Calculated properties

formula & space group & theory & volume [Å³/atom] & measured \\
\hline
Mg$_{2}$Mn$_{3}$AlS$_{8}$ & #12 & DFT (r2SCAN) & 19.2 & - \\
Pd$_{2}$AgAs & #63 & DFT (r2SCAN) & 16.3 & - \\
CsZnF$_{3}$ & #194 & DFT (r2SCAN) & 17.9 & - \\
CaTi$_{8}$Se$_{16}$ & #164 & r²SCAN+rVV10 & 23.0 & - \\
Zr$_{6}$NiSi$_{2}$ & #189 & DFT (r2SCAN) & 19.3 & - \\
ZnGaAl$_{5}$ & #123 & DFT (r2SCAN) & 17.0 & - \\
Mn$_{4}$ZnC$_{2}$P & #187 & DFT (r2SCAN) & 11.0 & - \\
PaTi$_{4}$S$_{8}$ & #166 & DFT (r2SCAN) & 20.0 & - \\
SrSiO$_{3}$ & #167 & DFT (r2SCAN) & 14.8 & SrSiO3 (C2/c): volume 14.92 Å³/atom (293 K, diffraction) \\
Li$_{2}$BiPaO$_{6}$ & #148 & DFT (r2SCAN) & 12.5 & - \\
UB$_{2}$C & #166 & DFT (r2SCAN) & 11.3 & - \\
C10H15CaNO9P2 & P-1 & r²SCAN+rVV10 & 9.7 & - \\
Mg$_{2}$HfTi & #160 & DFT (r2SCAN) & 21.1 & - \\
La2PTe & R-3m & r²SCAN+rVV10 & 30.5 & - \\
CePuH2Br4 & P-6m2 & r²SCAN+rVV10 & 24.0 & - \\
LiY$_{3}$Rh$_{2}$ & #164 & DFT (r2SCAN) & 20.9 & - \\
Hf$_{2}$RuZn & #123 & DFT (r2SCAN) & 17.3 & - \\
In$_{7}$Ga & #225 & DFT (r2SCAN) & 25.2 & - \\
FeH$_{2}$C$_{8}$O$_{8}$F$_{12}$ & #2 & r²SCAN+U+rVV10 & 11.8 & - \\
AgPtRhO$_{4}$ & #74 & DFT (r2SCAN) & 12.5 & - \\
Ga3Al5 & Cmmm & DFT (r2SCAN) & 16.4 & - \\
ReGa$_{4}$ & #229 & DFT (r2SCAN) & 19.0 & - \\
IrTe6I3 & R-3c & r²SCAN+rVV10 & 34.4 & - \\
TbNi4P2 & P42/mnm & DFT (r2SCAN) & 12.8 & - \\
Cs$_{4}$NaNp$_{3}$Se$_{8}$ & #166 & r²SCAN+rVV10 & 33.1 & - \\
RbCr(CO3)2 & R-3 & r²SCAN+U & 12.8 & - \\
P$_{3}$BrCl$_{14}$ & #87 & r²SCAN+rVV10 & 25.2 & - \\
Nb2CrMn & Fm-3m & DFT (r2SCAN) & 14.5 & - \\
LaRhSn$_{2}$ & #63 & DFT (r2SCAN) & 24.9 & - \\
PbO$_{2}$ & #141 & DFT (r2SCAN) & 16.0 & PbO2 (P42/mnm): volume 13.88 Å³/atom (diffraction) \\
Cm2AuP2O & C2/m & DFT (r2SCAN) & 19.6 & - \\
KPbGeBr$_{5}$ & #15 & r²SCAN+rVV10 & 35.4 & - \\